First-principles data

Ac1 Te3 (Cmcm); r2SCAN+rVV10; crystallographic density Dx 7.38 g/cm3; E_hull (compound itself excluded from the hull) 11 meV/atom; cohesion energy 4.09 eV per atom; density of states at the Fermi level 0.20 per eV per atom
Ag1 Bi1 Nb6 (Pm-3); DFT (r2SCAN); ΔHf 0.13 eV per atom
Cu1 La1 O2 (P6₃/mmc); DFT (PBEsol); net spin moment 0.00 μ_B/atom
S7 V8 (Pm); DFT (r2SCAN); crystallographic density Dx 4.35 g/cm3; E_hull (compound itself excluded from the hull) 116 meV/atom; cohesion energy 4.99 eV per atom
Al18 As1 N17 (Fmm2); r2SCANh; net spin moment 0.00 μ_B/atom
Ca1 Ga1 Mg1 O6 Ta1(010) surface (Pc), against: SiC; DFT (r2SCAN) (remark: about 1.4 eV less on a face of like energy); ionisation potential from a semi-local functional 8.07 eV; CBM depth below vacuum (semi-local functional) 3.34 eV
As2 Be1 Si1 (Pna2₁), H interstitial defect; r2SCAN, against HSE06's band edges; EC − ED 0.96 eV; acceptor level position above Ev 0.58 eV; depth ΔE of the deepest defect level from the closer of Ec and Ev 0.58 eV; formation energy of interstitial H⁺ with the Fermi level at the valence band maximum 1.49 eV
Cs2 I6 Na1 Y1 (P2₁/c); an estimate of Ce³⁺'s light (r2SCAN+U ΔSCF and a learned potential's force constants); estimated Stokes shift of the Ce³⁺ emission 0.08 eV; predicted full width at half maximum of each of the two Ce³⁺ emission sub-bands at 300 K 109 meV
C3 Ti2 Zr1 (P-3m1); RPA on RPBE's orbitals, for r2SCAN+rVV10's lowest face; E_surf (RPA) 1.95 J m-2
Zr13Nb3N16 (P-6m2); DFT (r2SCAN); B0 269 GPa
N3 Re2 W1 (P4/mmm); DFT (r2SCAN); B0 390 GPa
BiNbO4 (Cmc21); hybrid DFT (HSE06); calculated minimum direct band gap 3.93 eV; vs experiment: BiNbO4 (P-1): band gap = 3.36 eV (powder, diffuse reflectance)
Na2YIO6 (P21/c); hybrid DFT (HSE06); calculated minimum direct band gap 4.77 eV; calculated SOC-corrected band gap 4.78 eV
SrCaTeSe (R3m); an optimally tuned hybrid with spin-orbit coupling; calculated Eg 2.85 eV
N3 Na1 Zr2 (Immm); DFT (PBEsol); hydrogenic donor ionization energy ED 1.2 meV; effective Bohr radius of a hydrogenic donor 86.1 angstrom; static dielectric constant for point-charge screening 70.8
NdRuGe (P4/nmm), (001) surface; DFT (r2SCAN); specific surface energy 0.55 J m-2
Ba1 O2 Pb1 (C2/c); hybrid DFT (HSE06); calculated Eg 2.65 eV
As8 O48 Pr23 Tl1(10-1) surface (P1); DFT (r2SCAN); specific surface energy 0.69 J m-2
Si39P2Se40S39 (P1); vdW-DF3-opt2; average volume per atom 24.5 Å³ per atom
Fe₃Si (triiron silicide) (I4/mmm); DFT (r2SCAN); average volume per atom 11.5 Å³ per atom; vs experiment: Fe3Si (Fm-3m): volume = 11.24 Å³/atom (diffraction)
Ga1 Nb7 O12 (R3); DFT (r2SCAN); B0 158 GPa
Lu2ZnSe4 (R-3m); hybrid DFT (HSE06); calculated minimum direct band gap 2.00 eV; calculated SOC-corrected band gap 1.83 eV
Co1 Fe1 Mg30 O32 (P4/mmm); r2SCAN+U; crystallographic density Dx 3.77 g/cm3; E_hull (compound itself excluded from the hull) 6 meV/atom
gamma-titanium aluminide (P4/mmm); DFT (r2SCAN) (remark: the magnetic order is undecided); maximum atomic magnetic moment μ_max 0.36 μB; saturation magnetic polarisation Js 0.00 T; unsigned degree of spin polarisation at EF 0.00 %; E(lowest non-FM order) − E(FM) -1 meV per magnetic atom